Simulation summary

1. NiGeSi3B28As30 [Cm]: r²SCAN net magnetization 0.00 μB/atom
2. B2CaO4 [P6_3]: HSE06 computed band gap 7.84 eV
3. NaO12Sr5Zn6 [P2_1]: r²SCAN, harmonic lowest zone-center optical phonon frequency from r2SCAN (imaginary modes shown as negative) 36 1/cm, highest zone-centre mode frequency from r²SCAN, neglecting LO–TO splitting 641 1/cm, min. cell-doubling phonon freq. (r2SCAN, imaginary as negative) 24 1/cm, r²SCAN minimum phonon frequency (negative if imaginary, otherwise set to 0) 0 1/cm, phonon cutoff frequency from r2SCAN 641 1/cm, r²SCAN mean phonon frequency 262 1/cm
4. chalcopyrite CuInS2, H_i: r²SCAN, against HSE06's band edges donor depth below E_c 0.06 eV, acceptor charge transition level referenced to the VBM 1.13 eV, deepest defect transition level, from the nearer of the VBM and CBM 0.06 eV, formation energy of H_i⁺ at the VBM 0.84 eV
5. InLiNa4O4 [Pmmn]: HSE06 computed minimum direct energy gap 3.42 eV, computed fundamental gap including spin–orbit effects 3.41 eV
6. PdRuSbTe3(110) slab [Pm]: r²SCAN+rVV10 surface energy σ 0.69 J/m^2
7. AuNb2Ta [P4/nmm]: PBEsol ΔH_f -0.11 eV per atom
8. Cu5Ga5N2O10 [P2/m]: r²SCAN+U+rVV10 average volume per atom 12.2 A^3/atom
9. Cu15OTi4 [P-3], NSP calculation: r²SCAN average volume per atom 12.2 A^3/atom
10. jacobsite (Fe2MnO4): r²SCAN+U ⟨γ⟩_Wulff 1.39 J/m^2, flatness of the Wulff construction 1, elongation ratio of the Wulff shape 1, formation energy of a 5-nanometer particle -1.704 eV per atom
11. H3NY2 [I-42d]: r²SCAN net magnetization 0.00 μB/atom
12. CuGa4Li3O24Si8(110) slab [P1]: r²SCAN surface energy σ 0.83 J/m^2
13. LiGeSeS [P-1], (100) surface, against: water: band alignment in G0W0 (on r²SCAN's bands) ionization energy (G0W0) 6.14 eV, electron affinity χ at the G_0W_0 level 3.28 eV, E_CBM − E(H⁺/H₂) at pH 7 (G0W0, vacuum energy scale) 0.75 eV, G0W0 driving force for oxygen evolution at pH 7 0.89 eV, min(HER margin, OER margin) at pH = 7 (G0W0, lowest-energy facet) 0.75 eV
14. Cu3Sb [P4/nmm]: r²SCAN ΔH_f 0.08 eV per atom; vs measured: Cu3Sb (phase not stated): formation enthalpy = -2.5 kcal/mol (298 K)
15. Ca3O6W [R-3]: HSE06 computed band gap 4.90 eV; vs measured: Ca3O6W (P21/c): band gap = 3.6 eV (powder, diffuse reflectance)
16. ReSbO5 [P212121]: r²SCAN ΔH_f -1.60 eV per atom
17. Ag18Ba3Cs2 [R-3m]: r²SCAN+rVV10 ⟨γ⟩_Wulff 0.24 J/m^2, percentage of total facet area from the dominant form in the equilibrium morphology 77 %, flatness of the Wulff construction 6.01, elongation ratio of the Wulff shape 1, ECS sphericity 0.56, formation energy of a 5-nanometer particle 0.007 eV per atom
18. WMoGa2B2 [Pmmn], neutral Ga vacancy: r²SCAN M_tot(with vacancy) − M_tot(pristine) 0.00 μ_B
19. Cu4S4Ti [P-43m]: r²SCAN+rVV10 computed band gap 1.61 eV
20. AlLaSi [I4_1md]: r²SCAN net magnetization 0.00 μB/atom
21. SbScSi5Zr3 [Cmcm]: r²SCAN mass density 5.29 g cm⁻³, energy relative to the most stable decomposition products 64 meV atom⁻¹, E_coh per atom 5.45 eV per atom, DOS at the Fermi level 0.36 per eV per atom
22. As5GaGeSiZn2 [C222_1]: r²SCAN+rVV10 net magnetization 0.00 μB/atom
23. CaNa2O4 [C2/c]: r²SCAN net magnetization 0.00 μB/atom
24. InPt4Sb3(10-10) slab [P6_3/mmc], slab: large: the study of adsorption in BEEF-vdW (on RPBE's structures) BEEF-vdW error estimate for E_ads(H) 0.12 eV, BEEF-vdW ensemble standard deviation of the CO adsorption energy 0.15 eV, standard deviation of E_ads(H) − E_ads(CO) over the BEEF-vdW ensemble 0.09 eV
25. GaO4V [Cmcm]: r²SCAN+U G 63 GPa, modulus of elasticity in tension 160 GPa
26. Al2Ge5O13 [P-1]: HSE06 computed band gap 4.83 eV
27. In2Se [P-3m1], V_Se×: r²SCAN+rVV10 M_tot(with vacancy) − M_tot(pristine) 0.00 μ_B
28. O2PbY [R-3m]: r²SCAN net magnetization 0.00 μB/atom
29. ClEu6F13 [P2_1/m]: r²SCAN (remark: the magnetic order is undecided) net magnetization 2.00 μB/atom
30. As2Cs3Y(010) slab [Ibam]: r²SCAN surface energy σ 0.16 J/m^2
31. CaCdHf2O6 [P21/m]: r²SCAN mass density 8.00 g cm⁻³, energy relative to the most stable decomposition products 6 meV atom⁻¹, E_coh per atom 6.50 eV per atom
32. CdIr2S4 [Fd-3m]: r²SCAN G 45 GPa, modulus of elasticity in tension 120 GPa